Calculated properties

| Formula | Symmetry | System | Theory | Calculated smallest direct gap [eV] | experimental value |
|---|---|---|---|---|---|
| CSi3O8 | R3m | - | PBE | 5.051 | - |
| rock-salt cesium hydride | - | - | GW (G0W0 from PBE) | 4.197 | band gap 4.4 eV (at zero pressure) |
| NbTaO5 | Pm | biaxially strained by +1% in the (010) plane | PBEsol | 2.612 | - |
| Sb2S3 | Pnma | +1.5% uniaxial strain along [010], other dimensions held | PBE0 | 2.504 | unstrained Sb2S3 (Pnma): smallest direct gap 1.72 eV (single crystal, optical absorption) |
| Mg3PbS2Se2 | Cmm2 | lattice parameters set to CdMg3S2Se2 values | HSE06@PBE | 2.297 | - |
| niobium pentoxide | P2_1/m | uniaxially strained by +2.4% along [100] | LDA | 2.741 | unstrained Nb2O5 (orthorhombic, Pbam): band gap 3.5 eV |
| GaAl5N6 | P31m | - | PBEsol+D3 | 3.689 | - |
| ordered SnS1.25Se0.75 | P3m1 | biaxially strained by -1.5% in the (0001) plane | PBE+D3(BJ) | 0.704 | unstrained SnS1.25Se0.75 (alloy, P-3m1): optical gap 1.71 eV (300 K, piezoreflectance) |
| Sc2In2GaN5 | R3m | - | r2SCAN | 1.921 | - |
| half-Heusler TaFeSb | F-43m | +3% uniaxial strain along [110], other dimensions held | GW (G0W0 from PBE) | 0.939 | - |
| magnesium metastannate | R32 | lattice parameters set to CdSnO3 values | HSEsol | 3.101 | - |
| ordered Cd0.4Zn0.6Se | R3m | - | LDA | 0.609 | - |
| tetragonal lithium indium oxide | - | biaxially strained by +2.4% in the (001) plane | RPBE | 2.000 | - |
| ordered Al0.75Ga0.25Sb | P-43m | external pressure of 1.5 GPa | PBE+D3 | 0.754 | - |
| Ga2AlPAs2 | I-4m2 | - | WC | 1.214 | - |
| PbZnO2 | P4/nmm | - | r2SCAN | 1.662 | - |